Simulation summary

compound	space group	system	measured	theory	remark	result
Pt2S3Se	-	Te substituting for S (site 1 of 3) in a sheet, 16.7% Te	-	WC	-	computed largest gap near E<sub>F</sub> 1.280 eV; computed E<sub>gap</sub> (HOMO-LUMO) 1.280 eV
K<sub>2</sub>FeC<sub>4</sub>O<sub>4</sub>	Fddd	Os<sub>Fe</sub>, 1 in 4	-	DD-PBE0	-	computed largest gap near E<sub>F</sub> 5.528 eV; computed E<sub>gap</sub> (HOMO-LUMO) 5.528 eV
melilite-type Ba<sub>2</sub>FeGe<sub>2</sub>O<sub>7</sub>	-	Bi<sub>Ge</sub>, 1 in 8	-	HISS	doubtful	computed largest gap near E<sub>F</sub> 3.370 eV
ordered Ge<sub>0.625</sub>Si<sub>0.375</sub>	Amm2	neutral Si<sub>i</sub>, 48-atom cell	-	DD-PBE0	-	computed largest gap near E<sub>F</sub> 0.468 eV; computed E<sub>gap</sub> (HOMO-LUMO) 0.468 eV
ordered W<sub>0.75</sub>Mo<sub>0.25</sub>Se<sub>0.75</sub>Te<sub>1.25</sub>	Cm	Nb<sub>W</sub> (site 2 of 3), 1 in 6	-	HSE	-	computed largest gap near E<sub>F</sub> 0.760 eV; computed E<sub>gap</sub> (HOMO-LUMO) 0.000 eV
Mg<sub>3</sub>Nb<sub>6</sub>O<sub>11</sub>	P-3m1	Sr<sub>Mg</sub> (4-fold site), 1 in 6	-	HSE	-	computed largest gap near E<sub>F</sub> 1.184 eV; computed E<sub>gap</sub> (HOMO-LUMO) 1.184 eV
orthorhombic N₂PbS₂	P2₁2₁2₁	Se replacing S (1-fold site), site fraction 1/16	-	MVS	-	computed largest gap near E<sub>F</sub> 1.144 eV; computed E<sub>gap</sub> (HOMO-LUMO) 1.144 eV
Sr2Cu2ZnO2Se2	I4/mmm	-	band gap 2.16 eV (powder, diffuse reflectance)	r²SCAN	-	computed largest gap near E<sub>F</sub> 1.150 eV; computed E<sub>gap</sub> (HOMO-LUMO) 1.150 eV